Calculated properties

At the RPBE+D3 level, a sheet of BiSbSeTe2 (R3m) (1 layer) shows an electron affinity of 4.21 eV.

According to DFT (PBEsol), the (110) surface of MgZnO2 (P4/mmm) (10.5 Å film) has an electron affinity of 2.94 eV.

At the PBE+D3(BJ) level, the (100) surface of MgZn3S4 (Pmn21) (3.8 Å film) (remark: doubtful: it includes the strain energy of another functional's geometry) shows a γ_surf of 0.68 J m-2.

According to SCAN, hexagonal YAuGe (P63mc) has a calculated band gap Eg of 0.00 eV. In the lab, YAuGe (P63mc) shows a band gap of 0 eV (a metal, no gap).

According to PBE+D3, the (11-20) surface of In4AlPAs4 (R3m) (8.6 Å film) (remark: doubtful: it includes the strain energy of another functional's geometry) has a γ_surf of 0.67 J m-2.

At the DFT (PBEsol) level, Fe substituting for Zn in MgZn2O3 (I-4m2) (under -2.4% of biaxial strain in the (001) plane, 1 in 18) shows a cell length a of 3.160 Å, a c-axis length of 14.03 Å, a mean distance between the dopant and its 4 nearest neighbours of 1.939 Å and a volumetric strain based on volume per atom of 0.251 %.

According to DFT (PBEsol), the orthorhombic HfNiSi2 (100) surface (Pmn21) (5.8 Å film) has a vacuum work function of 4.19 eV.

According to PBE+D3(BJ), a 2D form of monoclinic TiSn2Se6 (C2/m) (1 layer) has a cleavage energy Ecl of 0.41 J m-2.

At the PBEsol+D3 level, the zinc-blende AlSb (110) surface (8.8 Å film) shows a calculated smallest direct gap of 1.257 eV. Measurements on bulk AlSb (zincblende, F-43m) find a smallest direct gap of 2.22 eV (298 K, electroreflectance).

At the DFT (PBEsol) level, the orthorhombic Nb2CN (001) surface (Pmmn) (6.3 Å film) shows a vacuum work function of 3.38 eV.

At the r2SCAN meta-GGA level, Ti substituting for Mo (6-fold site) in Nb3Mo3Al2C4 (P-3m1) (11.1% Ti) shows an electronic density of states near the Fermi level (within about 0.4 eV) of 0.405 states/eV per atom.

At the DFT-LDA level, tetragonal TiTaNbC3 (I4mm) shows a cell length a of 3.099 Å and a c-axis length of 13.13 Å.

According to DFT-LDA, a substitutional iodine impurity at the selenium site (I(Se)) (site 1 of 3) in a sheet of Sb2Se3 (8.33% I) (remark: doubtful) has a cell spin magnetic moment of 0.333 Bohr magnetons and a maximum atom-resolved spin moment of 0.086 Bohr magnetons.

At the r2SCAN meta-GGA level, the hexagonal TaN (11-20) surface (P-6m2) (8.7 Å film) shows a vacuum work function of 4.58 eV. Experimentally, TaN (phase not stated) has a work function of 4.3 eV (film, approximate, gate metal).

At the HSE06 hybrid DFT level, triclinic Na2H6SeSO10 (P1) shows a calculated band gap Eg of 6.14 eV.

At the DFT (PBE) level, a neutral tin-site vacancy (V(Sn)) (site 2 of 2) in trigonal SnGe2 (P3m1) (24-atom cell, Ge-rich) shows a formation energy E_f of 2.44 eV.

According to PBE+D3(BJ), a sheet of WSeTe (P-3m1) (2 layers) has an electron affinity of 4.06 eV.

At the DFT (PBEsol) level, half-Heusler ScPdSb shows a cell length a of 6.292 Å, a crystallographic density Dx of 7.285 g cm⁻³, a mean nearest-neighbour (NN) spacing of 2.724 Å and an average distance between Pd and its 8 nearest neighbours of 2.724 Å.

According to MACE-MPA-0 (machine-learned potential), the (11-20) surface of HfNbCrN3 (P3m1) (4.8 Å film) has a γ_surf of 2.24 J m-2.

At the DFT (PBEsol) level, cubic LiSc3 (Pm-3m) (remark: doubtful: the cell and its end members may not have kept one structure) shows an alloy formation energy referenced to the Fm-3m phases of scandium and lithium of 198.4 meV atom⁻¹.

According to DFT (PBE), the (11-20) surface of TiHfCN (R3m) (7.9 Å film) has a mean nearest-neighbour (NN) spacing of 2.104 Å, a distance between the top and bottom atomic planes of the slab of 6.324 Å and a minimum nearest-neighbour distance of 2.011 Å.

At the DFT (PBE) level, tetragonal NaHg2SI (P4/mmm) shows a maximum zone-centre phonon frequency ω_max of the modelled cell of 245.1 cm⁻¹.

At the r2SCAN+rVV10 level, a neutral Co-on-Fe antisite (next to 3 Co, 6 Fe, 3 Ni and 2 Pt) in Fe3CoPtNi (P3m1) (36-atom cell) shows an electronic density of states near the Fermi level (within about 0.4 eV) of 0.633 states/eV per atom, a near-EF spin polarization of -58.89 %, a cell spin magnetic moment of 66.46 Bohr magnetons and a maximum atom-resolved spin moment of 2.955 Bohr magnetons.

At the PBE+D3(BJ) level, W2MoS5Se (Cm) shows an avg. interlayer spacing of 6.092 Å.